First-principles data

BaSrNiWO6 in F-43m, No. 216, -1.6% [001] uniaxial strain by r2SCAN -> largest spin moment on one atom 1.694 μB, energy relative to the unstrained cell 2.055 meV/atom, uniaxial stress, positive in tension -3.155 GPa
PbCdS2 in R-3m by PBEsol -> computed smallest direct gap 1.046 eV
half-Heusler TaFeSb in F-43m, No. 216, under biaxial strain of -1% in the (001) plane by PET-OMat-S (machine-learned potential) -> volume 17.3 Å³ per atom
ZrHfInC in P-6m2 by LAK -> density of states within about 0.2 eV of the Fermi level 0.244 states/eV per atom
HfZr3O8 in P-4m2, No. 115, under biaxial strain of -1.5% in the (001) plane by PBE -> mean electron mass 0.95 electron masses
Te2GeO6 in P21/c, +1% uniaxial strain along [001] by PBE0@PBE -> computed smallest direct gap 6.133 eV
TaNb3P4 in C2, No. 5, +1% [100] uniaxial strain by PET-OMAD-S (machine-learned potential) -> energy relative to the unstrained cell 1.599 meV/atom, uniaxial stress, positive in tension 3.302 GPa
Ga2AlInSb4 in Pmm2, No. 25, +4.5% [010] uniaxial strain by PET-OMat-S (machine-learned potential) -> volume 32.3 Å³ per atom
LaTi3Si4 in Pm, No. 6, under biaxial strain of -1.2% in the (010) plane by r2SCAN -> lattice constant a 5.139 Å, lattice constant b 3.728 Å, lattice constant c 7.324 Å, density 4.676 g/cm³, mean distance to the nearest neighbour 2.536 Å, shortest distance from Si to its first shell of neighbours 2.411 Å
CaWO4 in I41/a, No. 88 by r2SCAN -> energy of formation -2.87 eV per atom [lab value: formation enthalpy -387 kcal/mol (298 K)]
ScNbO4 in P-4m2, No. 115 by GW (G₀W₀@PBEsol) -> computed band gap 3.17 eV [lab value: ScNbO4 (monoclinic wolframite-type, P2/c): band gap 4.8 eV (powder, UV-vis diffuse reflectance)]
Ti5SiN8 in F-43m, No. 216, +2% biaxial strain parallel to (001), zero out-of-plane strain by PBE -> mean electron mass 0.28 electron masses
HfSnO4 in Cmmm, No. 65, -1.5% strain along [010], no Poisson relaxation by PBE -> computed smallest direct gap 2.223 eV
In5AlP4As2 in Cm by r2SCAN -> volume 25.6 Å³ per atom
Eu6Ni16Si7 in Fm-3m, No. 225 by PBE+U -> volume 14.6 Å³ per atom
CdZnS2 in R3m, -1.5% biaxial strain in the (10-10) plane, other dimensions held by HSE06@PBE -> computed smallest direct gap 2.454 eV
TiLi2Al in Fm-3m, No. 225 by r2SCAN -> density of states within about 0.2 eV of the Fermi level 0.557 states/eV per atom, mean Fermi velocity 3.499 10⁵ m/s
CsCu4As3 in P4/mmm, No. 123 by r2SCAN -> density 6.123 g/cm³, mean distance to the nearest neighbour 2.559 Å, lattice constant a 4.058 Å, mean distance from the Cu site to its 9 nearest neighbours 2.672 Å
InAlO3 in P63/mmc, No. 194, under biaxial strain of +1% in the (0001) plane by PBEsol -> lattice constant a 3.288 Å, lattice constant c 11.80 Å, density 5.704 g/cm³, mean distance to the nearest neighbour 1.942 Å, shortest distance from In to its first shell of neighbours 2.181 Å, longest distance from In to its first shell of neighbours 2.181 Å
In2GaSb3 in P3m1 by PBE+D3(BJ) -> volume 32.8 Å³ per atom
RuCo2PdSi8 in Pmmm by PBEsol -> density 5.526 g/cm³, mean distance to the nearest neighbour 2.322 Å, lattice constant a 3.771 Å, lattice constant b 5.839 Å, lattice constant c 7.507 Å, mean distance from the Pd site to its 8 nearest neighbours 2.493 Å
ZrO2 in Pca21, -0.5% biaxial strain in the (001) plane by PET-OMAD-S (machine-learned potential) (remark: without LO-TO splitting) -> top optical phonon 707 cm⁻¹ [lab value: unstrained ZrO2 (monoclinic, P21/c): highest zone-centre phonon 757 cm⁻¹ (highest Raman-active mode, Raman spectroscopy)]
ScAlO3 in R32, +1.5% biaxial strain in the (10-10) plane, other dimensions held by PBE -> mean distance to the nearest neighbour 1.983 Å, shortest distance from Sc to its first shell of neighbours 2.039 Å, longest distance from Sc to its first shell of neighbours 2.249 Å
SrPbTi2O6 in P4mm, No. 99, constrained to the CaPbTi2O6 lattice by PBE (remark: without LO-TO splitting) -> top optical phonon 768 cm⁻¹